CrMnAs in P4/nmm, #129; vdW-DF2 (remark: doubtful: it includes the strain energy of another functional's geometry); formation energy: 0.2 eV per atom
FeCoAl₂ in P4/mmm, #123, P4/mmm ordering, 33% unlike pairs; BEEF-vdW; magnetic moment: 0.1 μB per atom
CaGeO₃ wollastonite, +2.4% equibiaxial strain in (001); GGA-PBEsol; volume: 15 Å³ per atom; vs measured: unstrained CaGeO3 (P-1): volume = 14.31 Å³/atom (diffraction)
C6H3Cl2NO2 in P21/m, at 6 GPa; HSE06+D3(BJ); volume: 10 Å³ per atom; vs measured: C6H3Cl2NO2 (P21/m) at ambient pressure: volume = 13.26 Å³/atom (293 K, diffraction)